Computed values

## Sn2S3Se (Pm)
DFT (LDA) results
remark: doubtful: the k-points may have missed a band edge, or a crossing of bands
calculated band-gap energy: 0.75 eV

## Y4PSe2O (P2/m)
DFT-r2SCAN results
density of electronic states g(E) within roughly 0.2 eV on either side of the Fermi level: 0.371 states/eV per atom

## vanadium tin sulfide (VSn2S6) (C2/m)
rVV10 results
density of electronic states g(E) within roughly 0.2 eV on either side of the Fermi level: 0.433 states/eV per atom
degree of spin polarisation around E_F: 82.71 %
G_Hill: 20.06 GPa
Young's modulus (Voigt–Reuss–Hill average): 51.22 GPa
maximum local spin moment: 1.025 μB
Poisson's ratio ν_H in the Hill approximation: 0.277

## Pt2Pd3Si4 (P3m1), at 2.5 GPa
DFT-HSE06 results
V/N: 15.6 Å³ per atom

## magnesium zinc mercury sulfide (MgZnHg4S6) (Cm)
DFT-HSE06 results
V/N: 24.3 Å³ per atom

## Al3B3N4As2 (P3m1)
LAK results
remark: doubtful: the average over energy may be far from the value at the Fermi level itself, and can even change the other way
density of electronic states g(E) within roughly 0.4 eV on either side of the Fermi level: 0.092 states/eV per atom

## C15H10O2 (P-1), at 1.5 GPa
HSE06+D3 results
a: 3.657 Å
unit-cell edge length b: 9.133 Å
lattice constant c: 14.46 Å
ρ_calc: 1.576 g/cm³
mean NN distance: 1.146 Å
minimum first-shell coordination distance d_min of C: 1.077 Å
observed: C15H10O2 (P-1): a = 3.89, b = 9.384, c = 14.852 Å (single crystal, 296 K, single-crystal X-ray diffraction, on the paper's own axes)

## scandium hafnium niobium carbide (ScHf2NbC4) (P2/m)
DFT-r2SCAN results
ρ_calc: 9.315 g/cm³
mean NN distance: 2.277 Å
a: 5.606 Å
unit-cell edge length b: 3.248 Å
lattice constant c: 5.629 Å
interaxial angle β in the conventional cell: 109.2 degrees

## ZnInGaSe3Te (P1), -2.4% uniaxial strain along [100]
PBEsol+D3(BJ) results
electron band mass: 0.13 m_0

## Sb2Se2Te (R-3m), +2% [0001] uniaxial strain, lateral dimensions fixed
rVV10 results
calculated minimum vertical band gap: 0.210 eV

## intermetallic Fe3Co4Ni5 (Pmm2), ε_biax = +1% in the (001) plane
DFT-PBEsol results
V/N: 10.6 Å³ per atom

## SbNO (I212121)
DFT (LDA) results
incompressibility: 22 GPa

## potassium sodium yttrium chloride (KNa2YCl6) (R3), ε_biax = +1.5% in the (0001) plane
DFT-HSE06 results
calculated minimum vertical band gap: 6.760 eV
total energy per atom referenced to zero strain: 1.000 meV/atom
average of the two in-plane principal stresses (tension taken as positive): 0.469 GPa

## intermetallic HfPd2In (P4/mmm), uniaxially strained by +1.5% along [100]
PET-OMat-S (machine-learned potential) results
V/N: 18.6 Å³ per atom

## BeTe (F-43m)
DFT (LDA) results
V/N: 21.4 Å³ per atom

## ruthenium palladium antimonide (RuPdSb) (F-43m)
AM05 results
V/N: 18.1 Å³ per atom

## intermetallic Ta5Ga6 (Cmmm), under 5 GPa pressure
N12 results
calculated band-gap energy: 0.00 eV

## GeSiO4 (P-421m), +1.6% biaxial strain in the (001) plane
DFT-PBEsol results
calculated minimum vertical band gap: 2.662 eV

## AlB2-type TiB2
DFT-HSE06 results
formation energy from the elements: -1.16 eV per atom
observed: formation enthalpy = -321.9 kJ/mol, or -1.112 eV/atom (298 K, electromotive force)

## intermetallic Hf5MoCo4 (P4/mmm)
DFT-PBEsol results
formation energy from the elements: -0.31 eV per atom

## titanium bismuth iron oxide (TiBi2FeO6) (R-3)
LAK results
remark: doubtful: it includes the strain energy of another functional's geometry
formation energy from the elements: -1.96 eV per atom

## Mo2SnSe6 (Cm)
r2SCAN+D3(BJ) results
minimum first-shell coordination distance d_min of Mo: 2.488 Å
distance from Mo to its farthest first-shell neighbor: 2.590 Å

## TiRh4Al5 (P4/mmm), -2.25% biaxial strain in the (001) plane
PET-OMat-S (machine-learned potential) results
V/N: 13.8 Å³ per atom

## La2Zr2O7 pyrochlore, ε_biax = -2% in the (001) plane
DFT-PBEsol results
hole conductivity effective mass (directional harmonic mean): 0.801 m_0
total energy per atom referenced to zero strain: 10.84 meV/atom
average of the two in-plane principal stresses (tension taken as positive): -6.287 GPa